DFT results

Crystal	Space group	Case	measured	Theory	Remark	Result
LiAsBr4	C2/m, monoclinic	-	-	DFT (PBEsol)	-	calculated minimum direct band gap 2.123 eV
FeCoNi	Imm2, orthorhombic	-	-	DFT (LDA)	-	electronic density of states near the Fermi level (within about 0.2 eV) 1.203 states/eV per atom; ⟨v_F⟩ 2.358 10⁵ m/s; spin polarization around the Fermi energy -68.96 %; maximum local spin moment 2.506 μ_B
CuNi3Al4	P4/mmm, tetragonal	on the lattice of PtNi3Al4	-	DFT (PBEsol)	-	electronic density of states near the Fermi level (within about 0.2 eV) 0.324 states/eV per atom
ordered Ge1.5Si1.5N4	Pm, monoclinic	-0.75% uniaxial strain along [100]	-	PET-OMAD-S+D3(BJ) (machine-learned potential)	-	energy relative to the unstrained structure 0.467 meV/atom; σ (uniaxial, tension positive) -1.750 GPa
NiCu3	Pm-3m, cubic	on the lattice of PtCu3	-	DFT (LDA)	-	softest optical mode frequency at q = 0 (negative if unstable) 149.8 cm⁻¹
rutile GeO2	P42/mnm	+1.5% uniaxial strain along [001]	unstrained GeO2 (rutile, P42/mnm): band gap 4.6 eV (single crystal, spectroscopic ellipsometry)	DFT (PBE)	-	calculated bandgap 1.47 eV
ordered W0.5Mo0.5N	P-3m1, trigonal	+1.5% uniaxial strain along [1-100]	-	DFT (PBEsol)	-	V/N 10.0 Å3/atom
CuInW2O8	C2/c, monoclinic	-	-	DFT (PBEsol)	doubtful: the result may have an error that comes from the set-up or the analysis	electron effective mass 1.30 mₑ
silver (Ag)	-	-	shear modulus 30.3 GPa (fcc), Young's modulus 76 GPa (fcc, 293 K), C11 124 GPa (A1, single crystal, 298 K, adiabatic), C12 93.7 GPa (single crystal, 300 K, adiabatic), C44 45.3 GPa (single crystal, 298 K)	PET-OMat-S (machine-learned potential)	-	G_VRH 21.85 GPa; Young's modulus E in the Hill approximation 60.52 GPa; C11 102.5 GPa; C12 79.89 GPa; C44 33.95 GPa
TaNb4VN6	P-6, hexagonal	+1% uniaxial strain along [1-100]	-	DFT (PBEsol)	-	electronic density of states near the Fermi level (within about 0.4 eV) 0.218 states/eV per atom; energy relative to the unstrained structure 1.309 meV/atom; σ (uniaxial, tension positive) 4.022 GPa
ZnAuCu	Imma, orthorhombic	-	-	DFT (PBE)	-	calculated bandgap 0.00 eV
Sc3InN4	Pm-3m	on the lattice of Ti3InN4	-	DFT (PBEsol)	-	nearest-neighbor distance averaged over all atoms 2.167 Å; ⟨d_NN⟩ (Sc site, 6-fold coordination) 2.167 Å
NbSi6C7	R3m, rhombohedral	+2% biaxial strain in the (0001) plane	-	CHGNet 0.3.0 (machine-learned potential)	-	V/N 11.2 Å3/atom
Fe3Co2Mn	P-3m1, trigonal	+1.5% biaxial strain in the (0001) plane	-	LAK	-	electronic density of states near the Fermi level (within about 0.2 eV) 0.574 states/eV per atom; spin polarization around the Fermi energy -55.84 %; maximum local spin moment 3.123 μ_B
Zr5AsPTe4	R3m, rhombohedral	+1% biaxial strain in the (0001) plane	-	PBE+D3(BJ)	-	V/N 23.3 Å3/atom
Zn2SnS2Se	Imm2, orthorhombic	-	-	DFT (PBEsol)	-	electronic density of states near the Fermi level (within about 0.2 eV) 0.208 states/eV per atom
Os3NiSb3As5	Pm	-	-	rev-vdW-DF2	doubtful	electronic density of states near the Fermi level (within about 0.4 eV) 0.277 states/eV per atom
Zr2HfO6	P-3m1, trigonal	-	-	DFT (PBE)	-	electron effective mass 0.91 mₑ
Fe2CoCu	Pmmm, orthorhombic	-	-	DFT (PBEsol)	-	electronic density of states near the Fermi level (within about 0.2 eV) 0.932 states/eV per atom; ⟨v_F⟩ 2.757 10⁵ m/s; spin polarization around the Fermi energy -36.44 %; maximum local spin moment 2.405 μ_B
wurtzite beryllium oxide	-	+2.4% biaxial strain in the (0001) plane	unstrained BeO (P63mc): static permittivity 6.6 (microwave)	DFT (PBE)	-	ε(0) 7.9
Ba2CuTeSe6	I4/m, tetragonal	-	-	LAK	-	electronic density of states near the Fermi level (within about 0.2 eV) 0.223 states/eV per atom
Ge2SSe3	C2	-1.6% uniaxial strain along [001]	-	DFT (PBE)	without LO-TO splitting	highest phonon wavenumber at q = 0 (without LO–TO splitting) 348 cm⁻¹
La3LuO6	Pm, monoclinic	-	-	vdW-DF	doubtful: it includes the strain energy of another functional's geometry	ΔE_f -3.74 eV per atom
ordered ZrS0.5Se1.5	-	ultrathin sheet	-	DFT (LDA)	-	E_vac − E_VBM 6.57 eV